KFe(CO)3(CN)3 (R-3): calculated and measured properties

Volume
- calculated, r2SCAN+rVV10: 17.11 Å³/atom
- lab: 18.49 Å³/atom (293 K, diffraction)